Computed values

Calculations on aluminum oxyhydroxide (AlO(OH)) (I4/m) with r²SCAN yield a bulk modulus of 123 GPa. In the lab, AlO(OH) (Pmn21) shows a bulk modulus of 162.9 GPa (single crystal, Brillouin scattering).
Calculations on CsMgVO4 (Pnma) with r²SCAN yield a density of 3.39 g/cm³, an energy above competing phases of -10 meV/atom and a cohesive energy of 5.33 eV/atom.
Calculations on SrPd (Pm-3m) with r²SCAN yield an energy of formation of -0.54 eV per atom.
With HSE, we obtain for MgHgIn4Se8 (F-43m) a theoretical least direct gap of 1.02 eV and a theoretical band gap with spin-orbit coupling of 0.79 eV.
With r²SCAN, we obtain for MgZnO2 (P3m1) a theoretical band gap of 2.31 eV. In experiments on MgZnO2 (alloy, P63mc), the band gap is 4.5 eV (film).
With r²SCAN, we obtain for AgCuBeGeS4 (I-4) a net moment of 0.00 μB per atom.
Calculations on CrSn6Ge6Te13(31-42) surface (R3) (slab: large) with RPBE yield an adsorption energy of H by RPBE of 0.36 eV, an adsorption energy of CO by RPBE of -0.59 eV and an adsorption energy of H less that of CO by RPBE of 0.94 eV.
Calculations on NaSrWReO8 (I-4) (ion: Mn2+) with a hybrid's calculation of manganese's light (HSE06 ΔSCF on r2SCAN+U's structure, scaled to measurement) yield an energy of Mn²⁺'s emission of 2.47 eV.
With r²SCAN, we obtain for Nb2W7C8O2(10-11) surface (R3m) a surface energy of 3.12 J/m².
Calculations on the (100) facet of strontium tungstate (SrWO4) (P21/c) with r2SCAN+rVV10 yield a surface energy of 0.53 J/m².
With r2SCAN+rVV10, we obtain for Ge31TcTe8Se24 (R3m) a largest atomic moment of 0.75 μB and a magnetisation of 0.01 T.
Calculations on KBiTe2 (R-3m) with r²SCAN yield a density of 5.61 g/cm³, an energy above competing phases of -54 meV/atom and a cohesive energy of 2.65 eV/atom.
Calculations on the (301) surface of Pd2Se (Pnma) with r²SCAN yield a surface energy of 0.56 J/m².
Calculations on Mn2Pd5In(041) surface (Pbam) with RPBE yield an adsorption energy of O by RPBE of 0.71 eV, an adsorption energy of CO by RPBE of -1.37 eV and an adsorption energy of O less that of CO by RPBE of 2.08 eV.
Calculations on SrCa2Ni3Ir3 (C2/m) with r²SCAN yield a volume of 16.9 Å³ per atom.
Calculations on the (10-1) surface of W4GeP3 (Pm) with RPBE yield an adsorption energy of H by RPBE of -0.81 eV.
With r²SCAN, we obtain for Ca5Ge3H (I4/mcm) a density of 3.24 g/cm³, an energy above competing phases of -9 meV/atom, a cohesive energy of 3.45 eV/atom and a states at Fermi level of 0.45 per eV per atom.
Calculations on MgTi3Fe2Zn (Cmmm) with r²SCAN yield a bulk modulus of 94 GPa.
Calculations on tin (Sn) (I4/mmm) with r2SCAN+rVV10 (remark: with most of the surface rearranged) yield a mean surface energy of the equilibrium shape of 0.56 J/m², a flatness of the equilibrium shape of 1, an elongation of the equilibrium shape of 1.03, a sphericity of the equilibrium shape of 0.98 and a formation energy of a 5 nm particle of 0.249 eV per atom. In the lab, Sn (I41/amd) shows a mean surface energy of 0.68 J/m² (at the melting point).
With r²SCAN, we obtain for RuB (P63/mmc) a density of 9.22 g/cm³, an energy above competing phases of 172 meV/atom, a cohesive energy of 6.43 eV/atom and a states at Fermi level of 0.68 per eV per atom.
Calculations on Pb2(BF4)F3(010) surface (P-1) with r2SCAN+rVV10 (remark: perhaps lowered by a distortion) yield a surface energy of 0.27 J/m².
With r2SCAN-L, we obtain for Ni12Ir4Ge10BAs5 (P1) an energy of formation of -0.23 eV per atom.
Calculations on Ba2Zr2Al7Te (P-3m1) with r²SCAN yield a shear modulus of 34 GPa and a Young's modulus of 83 GPa.
With GGA-PBEsol, we obtain for Cs2Ir2PtGe3 (Cmcm) a bulk modulus of 36 GPa.
With r²SCAN, we obtain for Ga2Sn2S5(100) surface (Pna21) an ionization potential of 5.30 eV.
With r²SCAN, we obtain for Ca3LaFe8As8(001) surface (P4/mmm) a work function of 1.75 eV.
With r²SCAN, we obtain for Cu3Al4AsS6 (R3) an energy of formation of -0.93 eV per atom.
Calculations on NaLi5LaSb3 (R3m) with HSE yield a theoretical band gap of 0.60 eV.
Calculations on MgGaAlSi10O24 (P1) with GGA-PBEsol yield a shear modulus of 19 GPa and a Young's modulus of 50 GPa.
Calculations on CuSb (Pmma) with r²SCAN yield an energy of formation of 0.08 eV per atom.
With r2SCAN+rVV10, we obtain for NaGe10MoTe8Se4(10-12) surface (P3m1) a surface energy of 0.40 J/m².
Calculations on Ga2AlN3(100) surface (I-4m2) with r²SCAN yield an ionization potential of 5.88 eV.